Simulation summary

r²SCAN+rVV10 run on zinc-blende GaP [F-43m, #216], (110)-oriented surface finished: ionization potential (same functional as the slab calculation) = 5.52 eV, EA (slab functional) = 3.74 eV; vs observed: ionisation energy 6.01 eV ((110) face), electron affinity 3.45 eV (single crystal, (110) face, cleaved surface, approximate preliminary value, photoemission)